compound, space group, case, functional, remark, result, lab value
Mg2Pt3Ga2, "R-3m, #166", -, TM, -, "near-Fermi-level density of states (DOS, window half-width ≈ 0.4 eV) 0.245 states/eV per atom", -
CoNi3Cu2(11-20) surface, "P3m1, #156", film thickness 6.2 Å, EAM (force field), -, specific surface energy 1.96 J m⁻², -
TlCuTiTe3, "P2_1/m, #11", -, r2SCAN, -, a 8.615 angstrom; b lattice parameter 4.001 angstrom; c-axis lattice parameter 10.54 angstrom; mass density 6.928 g cm⁻³; average nearest-neighbor distance 2.782 angstrom; β (conventional cell) 112.9 degrees, "a = 8.409, b = 3.956, c = 10.261 Å (single crystal, 115 K, single-crystal X-ray diffraction, on the paper's own axes)"
ordered TiTa0.5Nb0.5O4(0 1 0) surface, "Immm, #71", film thickness 9.9 Å, PBEsol+DMFT, -, calculated Eg 0.00 eV, -
La2Pt2Au, P4/mbm, "(101) surface, 12.1 Å film", HSE06, -, vacuum work function 2.71 eV, -
Ru2CoNi2Al5(1 1 0) surface, "P4mm, #99", film thickness 6.2 Å, r2SCAN, -, average nearest-neighbor distance 2.468 angstrom; film thickness measured between the outermost atomic centers 4.231 angstrom; minimum distance between any two atoms 2.345 angstrom, -
CrSi4P4, P1, "neutral Si interstitial, 36-atom cell", HISS, -, "near-Fermi-level density of states (DOS, window half-width ≈ 0.4 eV) 0.113 states/eV per atom; near-EF spin polarization -72.18 %; total magnetization of the cell 6.014 Bohr magnetons; largest atomic spin magnetic moment 2.587 Bohr magnetons", -
Ti2InN MAX phase, -, "Ba_Ti, 1/16 substitution", N12, -, "near-Fermi-level density of states (DOS, window half-width ≈ 0.4 eV) 0.593 states/eV per atom", -
CoCu4, -, "(0001) film, about 10 Å thick ({111} on the underlying cubic axes), with Fe for the outermost Cu", MS-B86bl, -, net magnetization 1.51 μ_B/atom, -
NbRh8(1 0 0) surface, "I4/mmm, #139", film thickness 8.1 Å, PBEsol, -, specific surface energy 2.83 J m⁻², -
ordered Ga0.6Al0.4As0.4Sb0.6(1 0 0) surface, "I-4m2, #119", film thickness 6.3 Å, PBEsol+D3(BJ), doubtful, vacuum work function 4.67 eV, -
Ti2CoAl, "I4/mmm, #139", -, r2SCAN, -, a 4.113 angstrom; c-axis lattice parameter 13.77 angstrom, -
Ca2Rh3Pt, R-3m, "Sr substituting for Ca, 1 in 8", rev-vdW-DF2, doubtful: it includes the strain energy of another functional's geometry, ΔE_sub 0.48 eV, -
ordered Al1.5Ga0.5SeSTe, "P1, #1", -, SevenNet-0 (machine-learned potential), -, compression modulus 20 GPa, -
Fe2Co3Pt5(1 1 0) surface, "P4/mmm, #123", film thickness 3.8 Å, HSE06, "doubtful: the cells may be in different spin or electronic states, so their differences needn't come from the stated change", net magnetization 1.58 μ_B/atom, -
Ti2WIn, "P4/mmm, #123", "V_W (q = 0), 32-atom simulation cell, with respect to the elemental phases", vdW-DF3-opt1, doubtful: it includes the strain energy of another functional's geometry, formation energy E_f 2.31 eV, -
CaZnSbH, "R-3m, #166", -, r2SCAN, -, effective mass of electrons 0.52 m0, -
Hg2SrZnO4, "P2/m, #10", -, vdW-DF2, doubtful: it includes the strain energy of another functional's geometry, ΔH_mix relative to HgZnO2 (R-3m) and HgSrO2 (R-3m) 59.08 meV per atom, -
RuN2, Pnnm, "Cd substituting for Ru, 1 in 8", PBEsol, -, ΔE_sub 1.68 eV, -
BaCoGa6, "P4/mmm, #123", "Ru_Co, 1/4 substitution", HSE06, -, ΔE_sub -0.79 eV, -
Pb3S2Se(1 0 0) surface, "Immm, #71", film thickness 6.3 Å, optPBE-vdW, doubtful: it includes the strain energy of another functional's geometry, specific surface energy 0.68 J m⁻², -
Zr4Ag3(1 0 0) surface, "I4/mmm, #139", film thickness 5.0 Å, PBEsol, -, "near-Fermi-level density of states (DOS, window half-width ≈ 0.2 eV) 1.191 states/eV per atom", -
Cs2NaLaBr4Cl2, "I4/mmm, #139", -, PBEsol, doubtful, hole conductivity effective mass (directional harmonic mean) 1.464 m0, -
RbLi2F3(1 0 0) surface, "I4/mmm, #139", film thickness 7.7 Å, r2SCAN, -, specific surface energy 0.48 J m⁻², -
InCrO3(10-11) surface, "R-3, #148", film thickness 8.6 Å, mBEEF, -, ionization potential (IP) 5.65 eV, -
Ta3NbMo2, P4/mmm, "(110) surface, 4.5 Å film", vdW-DF-cx, -, vacuum work function 4.19 eV, -
Ba2CaBiO6(11-20) surface, "R-3, #148", film thickness 9.2 Å, HISS, -, vacuum work function 6.90 eV, -
Pt3B, "P6_322, #182", "P_B, 1/6 substitution", r2SCAN, -, a 5.305 angstrom; c-axis lattice parameter 4.625 angstrom; mean distance between the dopant and its 6 nearest neighbours 2.305 angstrom; change in average atomic volume 2.863 %, -
Ge2Bi2Te5, "P1, #1", "V_Bi (q = 0) (site 3 of 4), 36-atom simulation cell, with respect to the elemental phases", optB88-vdW, doubtful: it includes the strain energy of another functional's geometry, formation energy E_f 0.81 eV, -
ordered Cd0.5Hg0.5S0.25Te0.75(0 1 0) surface, "Cm, #8", film thickness 4.5 Å, HSE06, -, calculated Eg 2.33 eV, -
Zn2Ga3Al6, "R-3m, #166", "Ga_Zn (q = 0), cell size N_atoms = 44", r2SCAN+SOC, -, "near-Fermi-level density of states (DOS, window half-width ≈ 0.4 eV) 0.339 states/eV per atom", -
Sr2Pt4Ga3Si, "C222, #21", "Ge_Ga (4-fold site), 1/9 substitution", optB88-vdW, doubtful: it includes the strain energy of another functional's geometry, ΔE_sub 0.39 eV, -